First-principles data

GaAlSe3 [R3c] by PET-MAD-S 1.6+D3(BJ) (machine-learned potential) -> volume 21 Å³ per atom
triclinic PdBiSb [P-1, No. 2] by AM05 -> volume 24 Å³ per atom
rhombohedral NiZnSe2 [R-3m, No. 166] by MACE-MPA-0 (machine-learned potential) -> volume 18 Å³ per atom
orthorhombic RuPdGe2 [Pmn2_1, No. 31] by MACE-MPA-0 (machine-learned potential) -> volume 16 Å³ per atom
orthorhombic TiPtSi2 [Pmn2_1, No. 31] by GGA-PBEsol -> volume 14 Å³ per atom
AgAu [P4/mmm] by MACE-MPA-0 (machine-learned potential) -> volume 18 Å³ per atom
tetragonal YNi2B2C (yttrium nickel borocarbide) [I4/mmm, No. 139] by LDA -> volume 10 Å³ per atom
cubic HgIn2S4 (mercury indium sulfide) [Fd-3m, No. 227] by GGA-PBE -> volume 24 Å³ per atom [expt.: volume = 22.57 Å³/atom (diffraction)]
Ca6Ag6As5P [P-6] by PET-OMat-S (machine-learned potential) -> volume 22 Å³ per atom
L12 Pd3Sn by GGA-PBE -> volume 16 Å³ per atom [expt.: volume = 15.61 Å³/atom (diffraction)]
monoclinic In2Al3Ga3As8 [C2, No. 5] by GGA-PBEsol -> volume 24 Å³ per atom
4H-zinc sulfide by GGA-PBE -> volume 20 Å³ per atom [expt.: volume = 19.81 Å³/atom (4-layer polytype, diffraction)]
monoclinic Ni3In2Sb2 [Cm, No. 8] by GGA-PBE -> volume 18 Å³ per atom
TaNbP2O10 [P4mm] by PW91 -> volume 12 Å³ per atom
monoclinic Li4Mn3FeAs4O16 [Pm, No. 6] by r²SCAN (remark: not the ground state) -> volume 11 Å³ per atom
CaPbHfTiO6 [I-4] by GGA-PBE -> volume 13 Å³ per atom
cubic SrCa4La3 [Im-3m, No. 229] by GGA-PBEsol -> volume 39 Å³ per atom
zinc-blende Si0.5Ge0.5 by PET-OMAD-S (machine-learned potential) -> volume 21 Å³ per atom
orthorhombic Co2Ni2AsP3 [Pmm2, No. 25] by PET-OMat-S (machine-learned potential) -> volume 13 Å³ per atom
rhombohedral ordered Ge0.25Si0.75 [R3m, No. 160] by r²SCAN -> volume 21 Å³ per atom
rhombohedral TiVC2 [R-3m, No. 166] by GGA-PBE -> volume 10 Å³ per atom
CsRbSnCl6 [F-43m] by MACE-MPA-0 (machine-learned potential) -> volume 33 Å³ per atom
K4AgAuBi2 [C2/m] by PET-OMat-S+D3(BJ) (machine-learned potential) -> volume 34 Å³ per atom
hexagonal Ge3C [P6_3mc, No. 186] by PET-OMAD-S (machine-learned potential) -> volume 17 Å³ per atom
monoclinic TiAl (titanium aluminide) [C2/m, No. 12] by EAM (force field) (remark: doubtful: it relaxed to a cell whose proportions differ from the given one's by over 8%) -> volume 18 Å³ per atom
cubic Li3NbTe4 [P-43m, No. 215] by PBE+D2 -> volume 33 Å³ per atom
La4CuNiO8 [Cmmm] by PET-OMat-S (machine-learned potential) -> volume 15 Å³ per atom
trigonal Mg3SnSi2N6 [P31m, No. 157] by PET-OMat-S+D3(BJ) (machine-learned potential) -> volume 12 Å³ per atom
monoclinic NbS2 (niobium disulfide) [Cm, No. 8] by PBE+D3(BJ) -> volume 18 Å³ per atom
monoclinic BiSbTe3 [C2/m, No. 12] by PBE+D3(BJ) -> volume 33 Å³ per atom
orthorhombic ZrAsP [Pmc2_1, No. 26] by GGA-PBEsol -> volume 17 Å³ per atom
hexagonal Be (beryllium) [P6_3/mmc, No. 194] by PET-OMAD-S (machine-learned potential) -> volume 8 Å³ per atom [expt.: volume = 8.11 Å³/atom (diffraction)]